Relaxed structures from a DFT study of Co on In's site in InN (P63mc)

They can include metastable forms and reference structures, such as a clean host or a free molecule. Learned potentials proposed many of the starting structures, and made any amorphous part.

A periodic cell (CoIn35N36, charge +2), relaxed in DD-RSH-CAM with forces of up to 0.17 eV/Å left:
72
Lattice="10.6423 0 0 5.3212 9.2165 0 0 0 11.4437" pbc="T T T"
In 10.643 8.194 0.001
N 10.641 2.046 1.792
N 3.55 2.054 2.141
N 7.087 2.056 2.14
N 8.858 5.119 2.139
N 12.424 5.116 2.139
N 7.09 8.184 2.139
N 14.194 8.183 2.14
N 5.32 5.119 2.159
N 10.642 8.19 2.162
In 1.785 1.014 2.766
In 8.85 1.014 2.771
In 10.639 4.11 2.768
In 5.319 1.019 2.854
In 3.549 4.097 2.864
In 7.09 4.098 2.865
In 5.321 7.163 2.862
In 8.87 7.168 2.851
In 12.412 7.166 2.852
N 1.764 1.033 4.935
N 8.883 1.033 4.939
N 10.645 4.085 4.939
N 5.325 1.032 5.024
N 3.545 4.095 5.03
N 7.106 4.096 5.031
N 5.327 7.178 5.027
N 8.868 7.169 5.023
N 12.425 7.169 5.023
In 3.537 2.043 5.698
In 7.112 2.044 5.702
In 10.645 2.05 5.654
In 5.325 5.124 5.7
In 8.886 5.116 5.702
In 12.406 5.115 5.7
In 7.098 8.211 5.699
In 10.646 8.196 5.704
In 14.194 8.209 5.699
N 10.637 2.042 7.81
N 3.519 2.029 7.896
N 7.115 2.029 7.901
N 5.318 5.116 7.869
N 8.892 5.103 7.902
N 12.387 5.103 7.898
N 7.094 8.217 7.898
N 10.639 8.188 7.877
N 14.186 8.214 7.896
In 3.546 4.094 8.544
In 7.089 4.095 8.546
In 5.319 7.162 8.545
In 1.723 1.049 8.567
In 5.317 1.016 8.553
In 8.912 1.045 8.565
In 10.641 4.035 8.567
In 8.87 7.168 8.559
In 12.408 7.167 8.553
N 5.323 1.034 10.742
N 3.557 4.101 10.716
N 7.095 4.101 10.717
N 5.325 7.166 10.717
N 8.866 7.167 10.742
N 12.425 7.165 10.741
N 1.498 1.198 10.847
N 9.14 1.182 10.848
N 10.653 3.772 10.841
Co 10.638 2.047 11.431
In 3.534 2.094 11.44
In 7.111 2.093 11.44
In 5.326 5.124 11.436
In 8.848 5.092 11.437
In 12.447 5.087 11.438
In 7.058 8.189 11.436
In 14.234 8.184 11.438

A periodic cell (CoIn35N36, charge +2, net moment 4 μB), relaxed in DD-RSH-CAM with forces of up to 0.24 eV/Å left:
72
Lattice="10.6423 0 0 5.3212 9.2165 0 0 0 11.4437" pbc="T T T"
In 7.043 2.095 0
Co 10.969 2.246 0.129
N 10.657 2.058 1.974
N 3.549 2.05 2.149
N 8.868 5.119 2.148
N 12.419 5.118 2.149
N 7.094 8.192 2.147
N 7.09 2.056 2.156
N 5.322 5.12 2.151
N 10.642 8.191 2.152
N 14.195 8.182 2.155
In 1.785 1.018 2.817
In 5.317 1.02 2.84
In 8.873 1.026 2.772
In 3.551 4.097 2.842
In 7.093 4.104 2.845
In 10.642 4.109 2.821
In 5.327 7.162 2.843
In 8.868 7.167 2.836
In 12.411 7.165 2.84
N 1.77 1.031 4.984
N 5.316 1.026 5.011
N 8.883 1.032 4.955
N 3.55 4.098 5.016
N 7.104 4.106 5.014
N 10.646 4.09 4.987
N 5.333 7.172 5.013
N 8.867 7.168 5.015
N 12.415 7.163 5.012
In 7.105 2.05 5.676
In 3.547 2.052 5.711
In 10.647 2.05 5.688
In 5.329 5.127 5.708
In 8.885 5.122 5.716
In 12.418 5.12 5.712
In 7.104 8.209 5.714
In 10.649 8.198 5.706
In 14.196 8.203 5.676
N 7.086 2.044 7.845
N 10.632 2.038 7.849
N 14.183 8.182 7.843
N 3.525 2.039 7.884
N 5.321 5.118 7.868
N 8.885 5.108 7.891
N 12.398 5.102 7.886
N 7.094 8.209 7.889
N 10.637 8.188 7.869
In 8.863 1.018 8.495
In 1.742 1.037 8.591
In 5.311 1.019 8.55
In 3.545 4.093 8.563
In 7.089 4.087 8.555
In 10.638 4.056 8.587
In 5.312 7.164 8.554
In 8.863 7.163 8.572
In 12.408 7.158 8.551
N 8.684 0.916 10.661
N 5.308 1.022 10.724
N 3.56 4.104 10.729
N 7.101 4.108 10.721
N 5.334 7.17 10.721
N 8.863 7.165 10.741
N 12.403 7.153 10.725
N 1.667 1.115 10.799
N 10.662 3.949 10.8
In 3.557 2.067 11.427
In 5.334 5.129 11.421
In 8.872 5.103 11.43
In 12.437 5.117 11.427
In 14.199 8.122 11.442
In 7.081 8.209 11.429
In 10.639 8.192 11.427

A periodic cell (CoIn35N36, net moment 4 μB), relaxed in DD-RSH-CAM with forces of up to 0.22 eV/Å left:
72
Lattice="10.6423 0 0 5.3212 9.2165 0 0 0 11.4437" pbc="T T T"
N 10.629 2.042 1.977
N 7.096 8.19 2.149
N 3.546 2.047 2.153
N 7.09 2.047 2.156
N 5.324 5.118 2.164
N 8.868 5.118 2.15
N 12.419 5.115 2.155
N 10.644 8.19 2.163
N 14.19 8.183 2.158
In 1.747 1.035 2.791
In 5.317 1.024 2.849
In 8.88 1.028 2.801
In 10.64 4.067 2.795
In 8.868 7.166 2.845
In 12.417 7.161 2.85
In 3.548 4.093 2.852
In 7.098 4.093 2.853
In 5.324 7.168 2.852
N 1.771 1.033 4.976
N 5.33 1.031 5.025
N 8.882 1.03 4.981
N 3.554 4.098 5.025
N 7.109 4.097 5.027
N 10.65 4.088 4.979
N 5.33 7.177 5.026
N 8.874 7.17 5.022
N 12.428 7.17 5.026
In 3.543 2.046 5.704
In 7.114 2.045 5.713
In 10.648 2.05 5.698
In 5.331 5.124 5.706
In 8.889 5.117 5.71
In 12.414 5.116 5.706
In 7.104 8.21 5.708
In 10.651 8.196 5.708
In 14.198 8.208 5.712
N 3.538 2.038 7.885
N 7.113 2.036 7.897
N 10.642 2.044 7.856
N 5.325 5.119 7.877
N 8.889 5.111 7.894
N 12.406 5.111 7.888
N 7.1 8.208 7.891
N 10.645 8.19 7.88
N 14.191 8.207 7.896
In 1.753 1.041 8.605
In 5.322 1.022 8.571
In 8.896 1.036 8.619
In 3.55 4.094 8.565
In 7.099 4.095 8.567
In 10.649 4.063 8.61
In 5.325 7.168 8.566
In 8.872 7.167 8.571
In 12.417 7.165 8.572
N 5.327 1.036 10.748
N 3.568 4.106 10.734
N 7.109 4.101 10.736
N 5.335 7.173 10.736
N 8.873 7.17 10.747
N 12.43 7.166 10.748
N 1.645 1.128 10.793
N 9.006 1.096 10.825
N 10.673 3.934 10.8
Co 10.642 2.046 11.436
In 3.523 2.064 11.428
In 7.131 2.058 11.432
In 5.338 5.127 11.434
In 8.897 5.093 11.426
In 12.421 5.092 11.429
In 7.086 8.229 11.425
In 10.652 8.197 11.436
In 14.217 8.212 11.434

A periodic cell (CoIn35N36, charge -2), relaxed in DD-RSH-CAM with forces of up to 0.15 eV/Å left:
72
Lattice="10.6423 0 0 5.3212 9.2165 0 0 0 11.4437" pbc="T T T"
In 7.126 2.06 0.003
In 5.319 5.125 0
In 14.215 8.222 0.004
N 10.628 1.987 1.914
N 8.866 5.095 2.15
N 3.548 2.035 2.165
N 7.085 2.036 2.169
N 5.317 5.106 2.174
N 12.41 5.093 2.151
N 7.098 8.162 2.164
N 10.642 8.178 2.172
N 14.182 8.162 2.167
In 1.742 1.013 2.781
In 8.885 1.012 2.787
In 10.635 4.024 2.772
In 5.316 1.009 2.864
In 3.541 4.078 2.862
In 7.093 4.08 2.863
In 8.87 7.14 2.852
In 12.41 7.138 2.854
In 5.318 7.154 2.867
N 1.765 1.017 4.968
N 5.322 1.018 5.04
N 8.877 1.017 4.973
N 3.544 4.082 5.036
N 7.096 4.082 5.036
N 10.642 4.061 4.962
N 5.32 7.162 5.04
N 8.867 7.155 5.028
N 12.42 7.154 5.031
In 3.534 2.029 5.716
In 7.114 2.03 5.719
In 10.644 2.03 5.702
In 5.322 5.111 5.72
In 8.884 5.099 5.704
In 12.401 5.099 5.706
In 7.098 8.198 5.715
In 10.645 8.181 5.718
In 14.19 8.2 5.722
N 3.533 2.033 7.901
N 7.117 2.035 7.905
N 10.648 2.042 7.862
N 5.319 5.119 7.89
N 8.881 5.109 7.885
N 12.4 5.109 7.89
N 7.098 8.209 7.902
N 10.645 8.188 7.889
N 14.188 8.216 7.911
In 1.75 1.035 8.638
In 5.324 1.018 8.58
In 8.901 1.044 8.646
In 3.542 4.09 8.572
In 7.096 4.093 8.574
In 10.638 4.068 8.607
In 5.321 7.168 8.578
In 8.87 7.16 8.578
In 12.415 7.162 8.581
N 3.547 4.095 10.744
N 7.086 4.101 10.744
N 5.324 7.172 10.748
N 8.868 7.164 10.749
N 5.331 1.029 10.755
N 1.663 1.096 10.846
N 10.631 3.948 10.785
N 12.431 7.167 10.757
N 9.005 1.121 10.861
Co 10.662 2.042 11.398
In 3.532 2.05 11.442
In 8.883 5.089 11.423
In 12.397 5.087 11.424
In 7.089 8.21 11.443
In 10.646 8.188 11.442

A periodic cell (CoIn35N36, charge -1, net moment 3 μB), relaxed in DD-RSH-CAM:
72
Lattice="10.6423 0 0 5.3212 9.2165 0 0 0 11.4437" pbc="T T T"
N 10.644 2.045 2.099
N 3.553 2.047 2.157
N 7.094 2.046 2.158
N 5.325 5.118 2.162
N 8.869 5.12 2.156
N 12.421 5.119 2.157
N 7.098 8.188 2.157
N 10.645 8.19 2.157
N 14.191 8.188 2.16
In 1.748 1.039 2.809
In 5.322 1.025 2.842
In 8.898 1.039 2.811
In 3.547 4.093 2.843
In 7.101 4.092 2.844
In 10.645 4.062 2.808
In 5.324 7.17 2.845
In 8.868 7.165 2.842
In 12.42 7.164 2.842
N 1.783 1.028 4.999
N 5.33 1.027 5.02
N 8.877 1.026 5.001
N 3.556 4.1 5.019
N 7.105 4.099 5.02
N 10.652 4.099 4.998
N 5.33 7.173 5.021
N 8.877 7.171 5.02
N 12.426 7.171 5.02
In 3.549 2.048 5.708
In 7.11 2.047 5.709
In 10.651 2.052 5.698
In 5.33 5.124 5.709
In 8.887 5.119 5.708
In 12.417 5.12 5.708
In 7.104 8.206 5.709
In 10.651 8.195 5.71
In 14.198 8.204 5.71
N 3.545 2.042 7.88
N 7.101 2.042 7.881
N 10.644 2.045 7.858
N 5.324 5.119 7.88
N 8.877 5.115 7.881
N 12.413 5.115 7.88
N 7.098 8.197 7.881
N 10.644 8.19 7.882
N 14.191 8.196 7.883
In 1.759 1.033 8.614
In 5.322 1.025 8.578
In 8.886 1.031 8.614
In 3.546 4.093 8.571
In 7.101 4.093 8.572
In 10.645 4.075 8.614
In 5.324 7.17 8.573
In 8.867 7.164 8.579
In 12.419 7.164 8.579
N 5.33 1.035 10.749
N 3.559 4.101 10.741
N 7.102 4.101 10.742
N 5.331 7.171 10.743
N 8.87 7.167 10.749
N 12.431 7.168 10.749
N 1.736 1.057 10.764
N 8.919 1.052 10.764
N 10.653 4.045 10.764
In 3.521 2.043 11.421
In 7.137 2.042 11.422
Co 10.647 2.049 11.436
In 5.33 5.124 11.43
In 8.905 5.098 11.42
In 12.399 5.098 11.42
In 7.096 8.233 11.421
In 10.65 8.196 11.423
In 14.206 8.23 11.423

A periodic cell (CoIn35N36, charge -2, net moment 2 μB), relaxed in DD-RSH-CAM:
72
Lattice="10.6423 0 0 5.3212 9.2165 0 0 0 11.4437" pbc="T T T"
N 10.645 2.046 2.096
N 3.553 2.048 2.157
N 7.095 2.047 2.158
N 5.325 5.119 2.162
N 8.871 5.122 2.16
N 12.42 5.121 2.16
N 7.1 8.19 2.156
N 10.645 8.191 2.159
N 14.191 8.19 2.156
In 1.75 1.038 2.81
In 5.323 1.025 2.843
In 8.897 1.038 2.81
In 3.548 4.093 2.842
In 7.101 4.093 2.842
In 10.645 4.063 2.811
In 5.324 7.171 2.84
In 8.869 7.167 2.845
In 12.421 7.166 2.843
N 1.779 1.028 4.998
N 5.328 1.028 5.02
N 8.877 1.027 4.998
N 3.553 4.098 5.019
N 7.104 4.098 5.019
N 10.65 4.098 5
N 5.328 7.173 5.016
N 8.875 7.17 5.022
N 12.423 7.17 5.02
In 3.547 2.046 5.707
In 7.111 2.045 5.709
In 10.65 2.051 5.7
In 5.329 5.124 5.706
In 8.885 5.119 5.711
In 12.416 5.119 5.71
In 7.102 8.205 5.708
In 10.65 8.196 5.711
In 14.197 8.205 5.707
N 3.545 2.043 7.88
N 7.104 2.042 7.881
N 10.646 2.046 7.86
N 5.326 5.119 7.877
N 8.879 5.116 7.884
N 12.414 5.115 7.883
N 7.099 8.199 7.88
N 10.646 8.191 7.884
N 14.193 8.198 7.88
In 1.76 1.032 8.613
In 5.323 1.026 8.578
In 8.888 1.031 8.613
In 3.549 4.092 8.571
In 7.1 4.092 8.572
In 10.646 4.072 8.615
In 5.324 7.17 8.57
In 8.867 7.166 8.579
In 12.423 7.165 8.577
N 5.328 1.034 10.749
N 3.56 4.1 10.739
N 7.099 4.099 10.74
N 5.329 7.169 10.739
N 8.871 7.165 10.749
N 12.428 7.165 10.748
N 1.734 1.057 10.765
N 8.921 1.053 10.764
N 10.652 4.045 10.767
In 3.522 2.044 11.422
In 7.136 2.043 11.424
Co 10.652 2.049 11.437
In 5.33 5.125 11.431
In 8.898 5.096 11.426
In 12.404 5.096 11.425
In 7.093 8.229 11.422
In 10.65 8.196 11.426
In 14.207 8.228 11.422

A periodic cell (CoIn35N36, charge +2, net moment 2 μB), relaxed in DD-RSH-CAM with forces of up to 0.15 eV/Å left:
72
Lattice="10.6423 0 0 5.3212 9.2165 0 0 0 11.4437" pbc="T T T"
Co 10.647 2.053 0.001
N 10.628 2.048 1.981
N 7.095 8.191 2.147
N 3.546 2.049 2.151
N 7.089 2.05 2.154
N 5.324 5.118 2.16
N 8.867 5.12 2.151
N 12.42 5.116 2.157
N 10.645 8.191 2.162
N 14.192 8.184 2.156
In 1.753 1.03 2.799
In 5.317 1.021 2.85
In 8.871 1.023 2.808
In 10.637 4.075 2.804
In 8.867 7.166 2.845
In 3.549 4.093 2.853
In 7.096 4.093 2.853
In 5.323 7.166 2.851
In 12.416 7.162 2.851
N 1.769 1.034 4.978
N 5.328 1.031 5.024
N 8.882 1.031 4.984
N 3.553 4.098 5.024
N 7.107 4.097 5.026
N 10.649 4.089 4.984
N 5.329 7.177 5.024
N 8.873 7.17 5.021
N 12.427 7.169 5.026
In 3.543 2.045 5.705
In 7.113 2.045 5.712
In 10.647 2.049 5.7
In 5.33 5.124 5.705
In 8.888 5.118 5.71
In 12.414 5.116 5.708
In 7.103 8.209 5.706
In 10.65 8.195 5.708
In 14.197 8.207 5.711
N 3.538 2.039 7.886
N 7.112 2.036 7.896
N 10.642 2.046 7.859
N 5.326 5.119 7.877
N 8.887 5.112 7.894
N 12.407 5.111 7.891
N 7.099 8.206 7.888
N 10.645 8.191 7.881
N 14.192 8.207 7.895
In 1.754 1.037 8.599
In 5.323 1.022 8.569
In 8.897 1.035 8.612
In 3.552 4.093 8.562
In 7.099 4.093 8.563
In 10.648 4.064 8.603
In 5.325 7.168 8.563
In 8.871 7.167 8.569
In 12.419 7.166 8.57
N 5.329 1.033 10.747
N 3.565 4.102 10.734
N 7.109 4.1 10.735
N 5.334 7.17 10.735
N 8.874 7.171 10.746
N 12.43 7.168 10.748
N 1.646 1.121 10.788
N 9.009 1.095 10.824
N 10.67 3.941 10.803
In 3.533 2.062 11.429
In 7.13 2.061 11.433
In 5.34 5.126 11.434
In 8.894 5.099 11.427
In 12.427 5.098 11.433
In 7.088 8.224 11.423
In 10.654 8.197 11.436
In 14.221 8.207 11.433

A periodic cell (CoIn35N36, charge +1, net moment 1 μB), relaxed in DD-RSH-CAM with forces of up to 0.30 eV/Å left:
72
Lattice="10.6423 0 0 5.3212 9.2165 0 0 0 11.4437" pbc="T T T"
In 7.112 2.092 0.009
In 8.874 5.117 -0.001
In 12.439 5.1 0.009
In 10.655 8.195 -0.001
In 14.237 8.18 0.007
N 3.555 2.052 2.148
N 10.63 2.072 2.057
N 7.088 2.059 2.165
N 5.322 5.122 2.164
N 8.863 5.132 2.163
N 12.425 5.126 2.165
N 7.098 8.188 2.151
N 10.649 8.195 2.166
N 14.197 8.193 2.164
In 1.795 1.016 2.798
In 8.855 1.027 2.819
In 10.638 4.118 2.826
In 5.322 1.024 2.856
In 3.552 4.097 2.857
In 7.094 4.108 2.862
In 5.329 7.167 2.856
In 8.875 7.175 2.857
In 12.419 7.172 2.861
N 1.772 1.035 4.973
N 5.332 1.033 5.027
N 8.888 1.035 4.994
N 3.553 4.1 5.028
N 7.108 4.102 5.033
N 10.651 4.097 5
N 5.331 7.176 5.025
N 8.879 7.175 5.029
N 12.432 7.173 5.034
In 3.55 2.051 5.706
In 7.111 2.054 5.711
In 10.656 2.055 5.698
In 5.329 5.126 5.709
In 8.883 5.125 5.715
In 12.42 5.121 5.714
In 7.103 8.203 5.705
In 10.654 8.2 5.713
In 14.203 8.203 5.709
N 3.546 2.035 7.883
N 7.116 2.038 7.896
N 10.66 2.039 7.863
N 5.323 5.114 7.879
N 8.888 5.108 7.898
N 12.404 5.107 7.903
N 7.104 8.192 7.878
N 10.651 8.188 7.886
N 14.196 8.2 7.893
In 1.776 1.016 8.598
In 5.33 1.02 8.564
In 8.904 1.032 8.567
In 3.553 4.088 8.566
In 7.098 4.097 8.567
In 10.643 4.059 8.59
In 5.332 7.162 8.563
In 8.878 7.165 8.57
In 12.421 7.165 8.569
N 5.353 1.03 10.744
N 3.556 4.091 10.737
N 7.103 4.109 10.738
N 5.338 7.16 10.735
N 8.889 7.165 10.744
N 12.438 7.171 10.75
N 1.713 1.045 10.771
N 8.949 1.072 10.786
N 10.642 4.003 10.81
In 3.537 2.049 11.424
Co 10.691 2.042 11.43
In 5.328 5.12 11.44
In 7.103 8.2 11.424

A periodic cell (CoIn35N36, charge +1, net moment 3 μB), relaxed in DD-RSH-CAM with forces of up to 0.12 eV/Å left:
72
Lattice="10.6423 0 0 5.3212 9.2165 0 0 0 11.4437" pbc="T T T"
N 10.624 2.048 1.988
N 8.868 5.12 2.148
N 7.093 8.195 2.146
N 3.543 2.05 2.155
N 7.089 2.047 2.152
N 5.326 5.12 2.16
N 12.42 5.117 2.158
N 10.646 8.193 2.16
N 14.19 8.186 2.154
In 1.739 1.038 2.799
In 5.314 1.024 2.85
In 8.877 1.03 2.804
In 10.635 4.069 2.803
In 8.864 7.167 2.841
In 3.548 4.095 2.855
In 7.096 4.091 2.852
In 5.319 7.169 2.851
In 12.415 7.163 2.852
N 1.771 1.034 4.981
N 5.328 1.03 5.024
N 8.882 1.03 4.98
N 3.555 4.099 5.026
N 7.109 4.096 5.024
N 10.651 4.09 4.982
N 5.33 7.176 5.022
N 8.873 7.169 5.016
N 12.426 7.169 5.025
In 3.545 2.047 5.708
In 7.115 2.044 5.712
In 10.646 2.051 5.701
In 5.334 5.125 5.707
In 8.889 5.118 5.71
In 12.415 5.117 5.711
In 7.104 8.208 5.706
In 10.65 8.195 5.708
In 14.199 8.209 5.709
N 3.539 2.04 7.887
N 7.113 2.034 7.894
N 10.642 2.045 7.859
N 5.328 5.119 7.877
N 8.889 5.11 7.892
N 12.408 5.111 7.891
N 7.099 8.207 7.886
N 10.646 8.191 7.88
N 14.191 8.207 7.89
In 1.753 1.038 8.606
In 5.322 1.021 8.573
In 8.895 1.033 8.62
In 3.551 4.095 8.567
In 7.1 4.091 8.566
In 10.648 4.064 8.614
In 5.322 7.169 8.565
In 8.87 7.167 8.568
In 12.418 7.166 8.573
N 5.326 1.034 10.749
N 3.569 4.104 10.738
N 7.113 4.095 10.736
N 5.333 7.171 10.736
N 8.873 7.169 10.744
N 12.43 7.162 10.749
N 1.654 1.12 10.786
N 9.003 1.086 10.822
N 10.677 3.948 10.804
Co 10.642 2.049 11.437
In 3.525 2.059 11.429
In 7.137 2.05 11.429
In 5.346 5.127 11.432
In 8.901 5.095 11.425
In 12.423 5.095 11.433
In 7.089 8.229 11.421
In 10.655 8.197 11.434
In 14.216 8.215 11.43

A periodic cell (CoIn35N36, charge +1, net moment 5 μB), relaxed in HSE06 with forces of up to 0.13 eV/Å left:
72
Lattice="10.6423 0 0 5.3212 9.2165 0 0 0 11.4437" pbc="T T T"
In 7.056 2.086 0.004
In 14.201 8.135 0.003
Co 10.966 2.238 0.136
N 10.675 2.064 1.99
N 3.558 2.052 2.157
N 7.099 2.059 2.159
N 5.329 5.122 2.157
N 8.875 5.122 2.155
N 12.427 5.122 2.157
N 7.102 8.193 2.155
N 10.65 8.194 2.159
N 14.203 8.186 2.158
In 1.798 1.015 2.836
In 8.879 1.027 2.788
In 10.648 4.118 2.838
In 5.327 1.021 2.858
In 3.558 4.099 2.859
In 7.1 4.106 2.861
In 5.334 7.164 2.86
In 8.877 7.171 2.856
In 12.418 7.17 2.858
N 1.777 1.031 4.996
N 5.324 1.028 5.023
N 8.887 1.033 4.964
N 3.556 4.099 5.028
N 7.11 4.107 5.025
N 10.652 4.094 4.998
N 5.34 7.173 5.024
N 8.875 7.17 5.028
N 12.422 7.166 5.023
In 3.551 2.052 5.716
In 7.106 2.053 5.682
In 10.649 2.051 5.691
In 5.332 5.125 5.711
In 8.885 5.123 5.721
In 12.423 5.119 5.716
In 7.106 8.203 5.719
In 10.65 8.196 5.712
In 14.2 8.197 5.681
N 3.528 2.039 7.896
N 7.088 2.044 7.856
N 10.63 2.036 7.859
N 5.325 5.118 7.88
N 8.888 5.108 7.905
N 12.402 5.102 7.897
N 7.097 8.209 7.903
N 10.641 8.187 7.883
N 14.186 8.181 7.854
In 8.864 1.016 8.51
In 1.746 1.039 8.589
In 5.318 1.02 8.557
In 3.553 4.095 8.565
In 7.096 4.088 8.558
In 10.645 4.057 8.587
In 5.318 7.168 8.557
In 8.87 7.166 8.576
In 12.414 7.162 8.557
N 8.694 0.921 10.669
N 5.303 1.026 10.737
N 3.566 4.104 10.736
N 7.108 4.103 10.731
N 12.408 7.146 10.737
N 5.334 7.173 10.731
N 1.655 1.12 10.808
N 10.666 3.941 10.807
N 8.867 7.166 10.752
In 3.554 2.072 11.44
In 5.341 5.13 11.431
In 8.876 5.103 11.442
In 12.442 5.112 11.441
In 7.083 8.207 11.441
In 10.645 8.193 11.437

A periodic cell (CoIn35N36, charge +1, net moment 5 μB), relaxed in DD-RSH-CAM with forces of up to 0.12 eV/Å left:
72
Lattice="10.6423 0 0 5.3212 9.2165 0 0 0 11.4437" pbc="T T T"
In 7.051 2.094 0.012
In 14.205 8.128 0.009
Co 10.943 2.225 0.116
N 10.668 2.061 1.986
N 3.556 2.051 2.155
N 7.097 2.058 2.166
N 5.329 5.122 2.16
N 8.876 5.121 2.155
N 12.426 5.121 2.156
N 7.101 8.195 2.154
N 10.649 8.194 2.161
N 14.202 8.185 2.164
In 1.797 1.018 2.834
In 8.878 1.027 2.791
In 10.65 4.117 2.838
In 5.325 1.022 2.859
In 3.558 4.099 2.858
In 7.1 4.107 2.863
In 5.335 7.165 2.861
In 8.875 7.17 2.855
In 12.418 7.168 2.858
N 1.778 1.032 4.995
N 5.324 1.028 5.025
N 8.888 1.033 4.967
N 3.556 4.099 5.027
N 7.11 4.107 5.027
N 10.652 4.094 4.997
N 5.339 7.174 5.026
N 8.875 7.171 5.027
N 12.423 7.167 5.024
In 3.55 2.053 5.716
In 7.108 2.053 5.684
In 10.651 2.051 5.689
In 5.331 5.125 5.711
In 8.885 5.123 5.719
In 12.423 5.119 5.716
In 7.106 8.204 5.718
In 10.65 8.196 5.712
In 14.201 8.199 5.683
N 3.529 2.039 7.895
N 7.089 2.045 7.86
N 10.637 2.039 7.857
N 5.324 5.117 7.88
N 8.886 5.108 7.903
N 12.403 5.102 7.896
N 7.097 8.207 7.901
N 10.64 8.187 7.883
N 14.187 8.181 7.859
In 8.869 1.019 8.502
In 1.749 1.035 8.587
In 5.318 1.019 8.555
In 3.552 4.095 8.568
In 7.095 4.091 8.56
In 10.644 4.061 8.584
In 5.32 7.165 8.559
In 8.87 7.166 8.575
In 12.413 7.162 8.555
N 8.701 0.925 10.672
N 5.313 1.023 10.735
N 3.562 4.102 10.738
N 7.106 4.109 10.732
N 5.338 7.169 10.731
N 12.41 7.154 10.735
N 1.666 1.115 10.805
N 10.667 3.951 10.806
N 8.868 7.166 10.751
In 3.554 2.066 11.437
In 5.336 5.128 11.434
In 8.875 5.105 11.442
In 12.438 5.115 11.438
In 7.085 8.207 11.44
In 10.644 8.192 11.439
